Simulation summary

Q: What does MACE-MPA-0 (machine-learned potential) give for a neutral vacancy on the O sublattice (site 1 of 2) in Mg$_2$GeSiO$_6$ (space group R3, no. 146) (40-atom simulation cell, with respect to the elemental phases)?
A: The formation energy is 6.6 eV.

In the lab, Ca3Au (Pnma) shows a volume of 33.03 Å³/atom (diffraction).
Task: estimate the PET-OMat-S (machine-learned potential) result for Ca$_3$Au (space group Pnma, no. 62).
Answer: cell volume per atom 33 Å³/atom

As measured, the (001) surface of MgO (Fm-3m) has a surface energy of 1.2 J/m² ((001) face, extrapolated to 0 K, cleavage or contact angle).
Task: estimate the DFT (LDA) result for the (001) facet of MgO (magnesium oxide) (t$_{film}$ = 4.2 Å).
Answer: surface formation energy 1.2 J/m2

Task: estimate the PET-MAD-S 1.6+D3(BJ) (machine-learned potential) result for Hf$_2$SeS$_3$ (space group Cm, no. 8).
Answer: Hill-averaged shear modulus G$_H$ 23.72 GPa, aggregate Young's modulus Y (VRH) 58.26 GPa, largest normal-mode wavenumber at the simulation cell's Brillouin-zone center 319.5 cm⁻¹ and enthalpy of mixing ΔH$_{mix}$ from the P$\bar{3}$m1 end members HfS$_2$ and HfSe$_2$ 3.297 meV per atom

Q: What does DFT (LDA) give for NaHgH$_3$ (space group Pm$\bar{3}$m, no. 221)?
A: The DOS within ~0.4 eV of E$_F$ is 0.110 states/eV per atom.

Task: estimate the PBE+D3(BJ) result for an ultrathin sheet of Sn$_5$S$_9$Se (space group Cm, no. 8) (thickness 1 layer).
Answer: E$_{form}$ -0.4 eV/atom

Task: estimate the PET-OMAD-S (machine-learned potential) result for a neutral vacancy on the Rb sublattice in RbTl$_2$Bi (space group I4/mmm, no. 139) (referenced to the elemental phases, 32 atoms per supercell, biaxial ε$_∥$ = -0.8% in (001)).
Answer: formation energy 0.8 eV

Q: What does DFT (LDA) give for the (001) surface of W2MoSi6 (space group C222) (6.6 Å film) (remark: doubtful: it includes the strain energy of another functional's geometry)?
A: The surface formation energy is 2.4 J/m2.

Q: What does DFT-PBEsol give for Al at the Sn position in Ni$_3$Sn (space group P6$_3$/mmc, no. 194) (1 out of 6)?
A: The substitution energy E$_{sub}$ is -0.7 eV.

Q: What does HSE06@PBE give for the (110) surface of BeZnO2 (space group I-42d) (6.1 Å film)?
A: The electron affinity is 3.3 eV.

Q: What does DFT-PBE give for RuFe$_2$ (001) (space group Fmmm, no. 69) (t$_{film}$ = 12.4 Å)?
A: The work function Φ is 4.6 eV.

Q: What does DFT-PBEsol give for BiSbRuFeO$_6$ (space group R3, no. 146)?
A: The D$_{calc}$ is 8.060 g cm⁻³, the mean NN distance is 2.059 Å, the a is 5.585 Å, the unit-cell parameter c is 13.35 Å, the average distance from Bi to its 6 nearest neighbors is 2.375 Å and the average distance from Sb to its 6 nearest neighbors is 2.288 Å.

Task: estimate the DFT-PBEsol result for Pd$_2$Au$_3$ (100) (space group C2/m, no. 12) (t$_{film}$ = 12.1 Å).
Answer: mean NN distance 2.762 Å, distance between the top and bottom atomic planes of the slab 11.07 Å and closest atom–atom distance 2.737 Å

Q: What does AM05 give for Cr at the Mo position in Mo$_3$InSe$_3$ (space group P6$_3$/m, no. 176) (1 out of 12)?
A: The calculated HOMO-LUMO energy gap ΔE$_{HL}$ is 0.000 eV.

Q: What does DFT-PBE give for Sc at the Hf position in HfTi$_3$Si$_4$ (space group Pm, no. 6) (1 out of 4)?
A: The DOS within ~0.4 eV of E$_F$ is 0.419 states/eV per atom.

Task: estimate the DFT (r2SCAN) result for Zr$_2$Ti$_2$CrN$_5$ (010) (space group Immm, no. 71) (t$_{film}$ = 6.5 Å).
Answer: magnetic moment per atom 0.3 μ_B/atom

Task: estimate the DFT-PBEsol result for Al at the Sn position in Cd$_2$TiSnO$_6$ (space group R3, no. 146) (1 out of 4).
Answer: a 5.332 Å, unit-cell parameter c 14.86 Å, doped-site bond distance d$_{avg}$, averaged over the 6 nearest neighbours 1.942 Å and relative change in mean atomic volume -1.957 %

Q: What does DFT (r2SCAN) give for Pt substituting for Cu in θ-Al2Cu (space group I4/mcm) (25% Pt)?
A: The DOS within ~0.4 eV of E$_F$ is 0.307 states/eV per atom.

Task: estimate the DFT-PBEsol result for an ultrathin sheet of HfSn$_2$TeSe$_5$.
Answer: DOS within ~0.4 eV of E$_F$ 0.204 states/eV per atom and E$_{mix}$ (reference: HfSn$_2$Se$_6$ and HfSn$_2$Te$_6$ sheets of the same type) -0.219 meV per atom

Q: What does PW91 give for WMo (010) (space group Cmmm, no. 65) (t$_{film}$ = 6.7 Å) (remark: doubtful: it includes the strain energy of another functional's geometry)?
A: The surface formation energy is 3.0 J/m2.

Task: estimate the DFT (LDA) result for the (11-20) surface of AgInAsI (space group R3m) (6.5 Å film).
Answer: mean NN distance 2.590 Å, distance between the top and bottom atomic planes of the slab 4.852 Å and closest atom–atom distance 2.490 Å

Task: estimate the DFT-PBEsol result for FeCoNi (010) (space group Imm2, no. 44) (t$_{film}$ = 5.3 Å).
Answer: mean NN distance 2.433 Å, distance between the top and bottom atomic planes of the slab 3.484 Å and closest atom–atom distance 2.426 Å

Task: estimate the DFT (r2SCAN) result for ordered Al0.25In0.25Ga0.5Sb (space group Cm) (remark: doubtful: the gap is so narrow that the bands may be inverted).
Answer: hole effective mass (harmonic mean over directions) 0.089 mₑ

Task: estimate the rVV10 result for CoNiSi$_4$ (space group P4/mmm, no. 123) (remark: doubtful: it includes the strain energy of another functional's geometry).
Answer: E$_{form}$ -0.3 eV/atom